barium strontium antimonide BaSrSb (space group P4/nmm, No. 129) by PET-OMat-S (machine-learned potential) -> ΔHf -0.82 eV/atom
K3GeSe3 (space group C2/m, No. 12) by r2SCAN -> cell volume per atom 31.7 Å3/atom
cadmium(II) selenide (CdSe) (space group I4/m, No. 87) by HSE06 (remark: without LO-TO splitting) -> highest optical phonon frequency at Γ 220 1/cm
LuSc3S4F4 (space group I4mm, No. 107) by r2SCAN (remark: doubtful) -> ε∞ (isotropic average) 6.971, n∞ (orientational average) 2.640
GaBAs2 (space group P3m1), +2.4% biaxial strain in the (0001) plane by PET-OMAD-S+D3(BJ) (machine-learned potential) -> cell volume per atom 18.1 Å3/atom
β-lutetium disilicate by SCAN+rVV10 -> cell volume per atom 12.4 Å3/atom; vs experiment: volume = 12.51 Å³/atom (293 K, diffraction)
cadmium platinum tin oxide CdPtSn2O6 (space group Cmmm, No. 65), +1.5% uniaxial strain along [001], other dimensions held by PBEsol -> lowest optical phonon frequency at Γ (imaginary shown as negative) 57.94 1/cm
strontium magnesium antimonide SrMg2Sb2 (space group I4/mmm, No. 139) by r2SCAN -> cell volume per atom 29.4 Å3/atom; vs experiment: SrMg2Sb2 (P-3m1): volume = 29.96 Å³/atom (diffraction)
Ba2CoZnO2Se2 (space group P3m1) by optB88-vdW+U (remark: not the ground state) -> magnetic moment per atom 0.38 μB per atom
AlIn3Si2S2 (space group C2, No. 5) by TASK -> calculated minimum vertical band gap 2.095 eV
Cs2MgPbTe4 (space group I-42m) by r2SCAN (remark: without LO-TO splitting) -> highest optical phonon frequency at Γ 237 1/cm
cesium lithium telluride CsLiTe (space group P4/nmm, No. 129) by PBEsol -> stiffness matrix element C13 11.70 GPa, stiffness matrix element C33 26.95 GPa, stiffness matrix element C44 6.66 GPa, isotropic Poisson ratio (VRH) 0.265, aggregate compressional wave velocity VP 2.646 km/s, aggregate shear-wave velocity VS 1.496 km/s